## CrSnS4 [Cmmm]
PET-OMat-S (machine-learned potential) results
heat of formation: -0.28 eV/atom

## RuFe [Cm], under biaxial strain of +1% in the (001) plane
DFT-r2SCAN results
remark: doubtful
average DOS within approximately ±0.2 eV of the Fermi level: 1.418 states/eV per atom

## L12 AuCu3, at 12 gigapascals
PW91 results
volume per atom: 12.7 Å^3/atom
experimental value: AuCu3 (Pm-3m) at ambient pressure: volume = 13.08 Å³/atom (diffraction)

## Pd5RuGe3 [Amm2]
PET-OMat-S (machine-learned potential) results
volume per atom: 15.4 Å^3/atom

## CdZn3SO3 [Pm]
DFT-PBEsol results
unit cell dimension a: 5.472 Å
lattice constant b: 3.464 Å
c lattice constant: 6.223 Å
volumetric mass density: 5.473 g/cc
average nearest-neighbor distance: 2.026 Å
angle between the a and c axes of the conventional cell: 91.69 deg

## PbSb2O6 [P-31m], under biaxial strain of +2.4% in the (10-10) plane
DFT-r2SCAN results
hole effective mass (harmonic mean over directions): 0.690 m_0
elastic strain energy: 8.563 meV per atom
mean in-plane stress σ∥ (positive = tensile): 3.798 GPa

## Sc2In2AlN5 [I4mm], +2.4% uniaxial strain along [001], other dimensions held
DFT-PBEsol results
remark: doubtful: the gap is so narrow that the bands may be crossed or inverted
theoretical smallest valence-to-conduction band gap at the same k-point: 0.511 eV

## TiS2 [P-3m1], +2.25% uniaxial strain along [11-20], other dimensions held
PBE+D3(BJ) results
remark: doubtful
average DOS within approximately ±0.2 eV of the Fermi level: 0.161 states/eV per atom

## InGa3O6 [Cm], under biaxial strain of -0.5% in the (010) plane
GFN1-xTB (tight binding) results
elastic strain energy: 0.305 meV per atom
mean in-plane stress σ∥ (positive = tensile): -0.763 GPa

## Si2GeO6 [C222], under biaxial strain of +1% in the (001) plane
HSE06@PBE results
theoretical VBM–CBM gap: 6.36 eV

## CaMnTe2 [C2/m], -2.25% [010] uniaxial strain
DFT-PBE results
largest on-site spin moment: 4.247 μ_B
elastic strain energy: 2.830 meV per atom
uniaxial normal stress (compression negative): -1.402 GPa

## Nb3Mo3CuAl [R3], +1.2% [11-20]/[0001] shear strain
DFT-PBEsol results
theoretical VBM–CBM gap: 0.00 eV

## Eu2ZrTiO6 [P4/mmm]
DFT-PBEsol results
theoretical VBM–CBM gap: 0.00 eV

## Mo3CrN4 [C2/m], +1.5% [0001] uniaxial strain
PET-OMat-S (machine-learned potential) results
volume per atom: 9.7 Å^3/atom

## EuTiO3 [Pm-3m], -1.2% biaxial strain in the (110) plane
DFT-PBEsol results
net spin moment: 1.36 μ_B/atom
experimental value: unstrained EuTiO3 (I4/mcm): saturation moment per atom = 1.386 μB (powder, in a saturating field, 1.3 K, saturation magnetisation above 1.4 T)

## Cu2As2O7 [C2], +2% biaxial strain in the (100) plane, other dimensions held
DFT-PBE results
remark: not the ground state
net spin moment: 0.16 μ_B/atom